First-principles data

rutile-type iridium oxide by vdW-DF-cx → spin magnetic moment of Ir 0.00 Bohr magnetons
α-lithium iridate by vdW-DF-cx → spin magnetic moment of Ir 0.50 Bohr magnetons [expt.: ordered moment = 0.4 μB (for Ir, 5.9 K, neutron powder diffraction)]
alpha-sodium iridate by optB88-vdW → spin magnetic moment of Ir 0.46 Bohr magnetons [expt.: ordered moment = 0.22 μB (for Ir, zigzag order, neutron diffraction)]
post-perovskite calcium iridate by revPBE+D3 → spin magnetic moment of Ir 0.33 Bohr magnetons